First-principles data

Formula & Space group & System & Theory & Remark & Result & experiment \\
\hline
monoclinic Na$_4$H$_2$O$_2$BrCl & Pm & uniaxial ε_[010] = -3%, ε$_⊥$ = 0 & HSE06 & - & computed smallest valence-to-conduction band gap at the same k-point 4.789 eV; strain energy per atom 3.279 meV/atom; σ$_{uniaxial}$ (tensile > 0) -2.219 GPa & - \\
rhombohedral In$_3$GaAs$_4$ & R3m & - & HSE06 & - & computed band gap 0.30 eV & In0.75Ga0.25As (alloy, F-43m): band gap 0.57 eV (12 K, band-to-band photoluminescence peak) \\
tetragonal WCo$_2$Al$_3$ & P4/mmm & - & PET-OMAD-S (machine-learned potential) & - & stiffness matrix element C44 138.5 GPa; Voigt-Reuss-Hill Poisson ratio ν$_{VRH}$ 0.290; v$_L$ (polycrystal) 6.038 km/s; v$_t$ (polycrystal) 3.286 km/s; θ$_D$^el 470.2 K & - \\
hexagonal TiCoGe & P$\bar{6}$m2 & - & r2SCAN & - & magnetization M 0.28 μ_B/atom & - \\
tetragonal Ga$_4$AlN$_4$As & I$\bar{4}$m2 & under 10 GPa & PBEsol & - & density of states N(E) averaged over approximately E$_F$ ± 0.2 eV 0.089 states/eV per atom & - \\
monoclinic Cd$_4$ZnSTe$_4$ & Cm & - & r2SCAN & - & volume per atom 31.6 Å3/atom & - \\
monoclinic Li$_2$Sc$_2$STe$_3$ & C2 & at the lattice parameters of Li$_2$In$_2$STe$_3$ & DD-r²SCANH & - & computed smallest valence-to-conduction band gap at the same k-point 3.270 eV & - \\
tetragonal Mg$_2$Sc$_2$Cu & I4/mmm & uniaxial ε_[100] = -1.5%, ε$_⊥$ = 0 & r2SCAN & without LO-TO splitting & highest-frequency Γ mode without LO–TO splitting 272 cm^-1 & - \\